Simulation summary

1. TlAsSe2 (#160): LDA volume 24.2 Å^3/atom [experiment: TlAsSe2 (P21/c): volume = 27.29 Å³/atom (293 K, diffraction)]
2. IrAgCu2 (P4/mmm): LDA DOS within ~0.2 eV of E_F 0.882 states/eV per atom, average Fermi velocity 3.566 10⁵ m/s, Hill-averaged shear modulus G_H 60.31 GPa, polycrystalline Young's modulus (Hill) 165.4 GPa, single-crystal elastic constant C11 303.3 GPa, single-crystal elastic constant C12 155.2 GPa
3. ScInN2 (#59), external pressure of 4 GPa: r2SCAN maximum first-shell bond length around nitrogen 2.321 Å, relative volume variation -1.918 %
4. Cs4Au2HCl (#10): HSE06 E_form -0.68 eV atom⁻¹
5. Rb2SeBr4 (#139): BLYP E_form -1.17 eV atom⁻¹
6. BeZnSeTe (#160): DSH theoretical minimum direct band gap 2.776 eV
7. rubidium hexachlorostannate (#164): LAK theoretical bandgap energy 3.36 eV [experiment: Rb2SnCl6 (Fm-3m): optical gap = 4.42 eV (powder, diffuse reflectance)]
8. MgCdSn2O6 (#146): PBEsol conduction-band effective mass 0.22 m_0
9. TaNb2S2Se4 (P3m1): rVV10 minimum optical phonon frequency ω_min at the Γ point (imaginary modes negative) 21.15 1/cm
10. Mg6InAl (#38): PBEsol Hill-averaged shear modulus G_H 15.87 GPa, polycrystalline Young's modulus (Hill) 42.40 GPa, Poisson's ratio (Voigt–Reuss–Hill average) 0.336, isotropic aggregate V_P 4.811 km s⁻¹, speed of sound (shear waves, polycrystal) 2.393 km s⁻¹, elastic-constant Debye temperature T_D 287.3 K
11. copper aluminum ditelluride (#122), (001) plane strained biaxially by -1.6%: optB86b-vdW+U E(ε) − E(0) 2.817 meV per atom, mean in-plane stress σ_∥ (positive = tensile) -1.033 GPa
12. ZnAg3 (#221): rev-vdW-DF2 DOS within ~0.2 eV of E_F 0.271 states/eV per atom, average Fermi velocity 12.53 10⁵ m/s
13. Cu2GaBTe4 (#82): PBEsol (remark: doubtful) orientationally averaged electronic relative permittivity ε_r,∞ 13.20, mean long-wavelength refractive index 3.633
14. Sc2Pt3Zn (#164): rev-vdW-DF2 DOS within ~0.2 eV of E_F 0.523 states/eV per atom
15. VRe2 (#139): HSE06 volume 14.0 Å^3/atom
16. MgZnSi2SbP3 (P1): r2SCAN volume 21.8 Å^3/atom
17. Rb2HgBr3Cl (#8), in the unit cell of K2HgBr3Cl: RS-DDH theoretical bandgap energy 4.28 eV
18. BiP3O4F4 (#1): rVV10 volume 15.7 Å^3/atom
19. MgScS2 (#166): r2SCAN cell parameter a 3.639 Å, c 18.51 Å, density 3.131 g/cc, mean nearest-neighbour distance 2.594 Å
20. In3GaP2As2 (#38), +3.38% shear, axes [100] and [010]: LDA E(ε) − E(0) 2.010 meV per atom, σ_shear 0.755 GPa
21. LiZn2ScO4 (#121): PBEsol orientationally averaged effective hole mass (harmonic average) 2.798 m_0, Hill-averaged shear modulus G_H 32.64 GPa, polycrystalline Young's modulus (Hill) 88.89 GPa, single-crystal elastic constant C11 123.4 GPa, single-crystal elastic constant C12 97.41 GPa
22. CsKAgAs (Ama2): r²SCAN+SOC mixing energy relative to Cs2AgAs and K2AgAs in the Cmcm structure 25.63 meV per atom
23. LiBa2AgBr6 (#146): MACE-MPA-0 (machine-learned potential) Hill-averaged shear modulus G_H 3.97 GPa, polycrystalline Young's modulus (Hill) 10.81 GPa, single-crystal elastic constant C11 23.43 GPa, single-crystal elastic constant C12 16.32 GPa, single-crystal elastic constant C13 8.47 GPa, single-crystal elastic constant C33 13.63 GPa
24. CaPt3Al2 (#191): HSE06 E_form -1.19 eV atom⁻¹